compound & symmetry & theory & mean atomic volume [Å³/atom] & experiment \\
\hline
1T-niobium ditelluride & P-3m1 & LDA & 24 & NbTe2 (C2/m): volume 26.20 Å³/atom (diffraction) \\